DFT results

When tetragonal In$_{2}$AsBi(110) surface in I$\bar{4}$2d (9.2 Å thick film) is calculated with DFT-r2SCAN, the ionization potential is 4.68 eV.
We ran DFT (LDA) on tetragonal PtCs$_{2}$F$_{4}$Cl$_{2}$(100) surface in I4/mmm (10.4 Å thick film) and found that its ionization potential is 6.73 eV.
We ran DFT (LDA) on neutral antisite Pb on the Sn sublattice in a sheet of SnPbSe$_{2}$ (cell size N$_{atoms}$ = 36) (remark: doubtful) and found that its ionization potential is 5.93 eV.
We ran PBEsol+D3 on orthorhombic SnO$_{2}$(001) surface in Pnma (11.3 Å thick film) and found that its ionization potential is 8.13 eV. When SnO2 (P42/mnm) is measured, the ionisation energy is 7.9 eV.
When orthorhombic AuKO$_{2}$(100) surface in Cmcm (8.7 Å thick film) is calculated with DFT-HSE06, the ionization potential is 4.66 eV.
When a freestanding sheet of monoclinic Zr$_{2}$S$_{3}$Se in C2/m (N = 2 layers) is calculated with DFT (LDA), the ionization potential is 6.22 eV. In experiments on ZrS1.5Se0.5 (alloy, P-3m1), the ionisation energy is 6.74 eV ((001) face, photoemission threshold).
We ran DFT-PBEsol on tetragonal AgKC$_{2}$(110) surface in P4/mmm (9.0 Å thick film) and found that its ionization potential is 5.18 eV.
When orthorhombic Cr$_{2}$O$_{3}$(010) surface in Immm (3.9 Å thick film) is calculated with DFT-PBEsol (remark: not the ground state), the ionization potential is 4.01 eV.
When the (010) surface of CsZnAs in C2/m (4.2 Å film) is calculated with r2SCAN+SOC, the ionization potential is 3.10 eV.
When a freestanding sheet of monoclinic GaIn$_{5}$Se$_{3}$S$_{3}$ in Cm (N = 2 layers) is calculated with HSE06+D3 (remark: doubtful), the ionization potential is 6.32 eV.
When orthorhombic CoAsS(010) surface in Pca2$_{1}$ (5.5 Å thick film) is calculated with HSEsol, the ionization potential is 5.68 eV.
When a freestanding sheet of monoclinic CoTeBr in C2/m (N = 3 layers) is calculated with DFT-r2SCAN, the ionization potential is 5.36 eV.
We ran DFT-PBEsol on monoclinic GeO$_{2}$(001) surface (9.6 Å thick film) and found that its ionization potential is 7.65 eV.
When a freestanding sheet of monoclinic PtHf$_{2}$Se$_{4}$Te$_{2}$ in Cm (N = 2 layers) is calculated with optB88-vdW (remark: doubtful), the ionization potential is 4.97 eV.
We ran HSE06+D3 on a freestanding sheet of rhombohedral CdSrAsI in R$\bar{3}$m (N = 2 layers) and found that its ionization potential is 5.92 eV.
When a (110) film of Tl5BiTe4 (about 9 Å thick (on the ordered crystal's own axes), with In for the outermost Tl) is calculated with DFT-r2SCAN, the ionization potential is 4.56 eV.